Simulation summary

Within B1WC, HfO2 (Pca21) (-2.25% uniaxial strain along [001]) is found to have a calculated lowest direct bandgap of 6.100 eV. Experiment gives unstrained HfO2 (monoclinic, P21/c) a smallest direct gap of 5.61 eV (powder, 300 K, diffuse reflectance).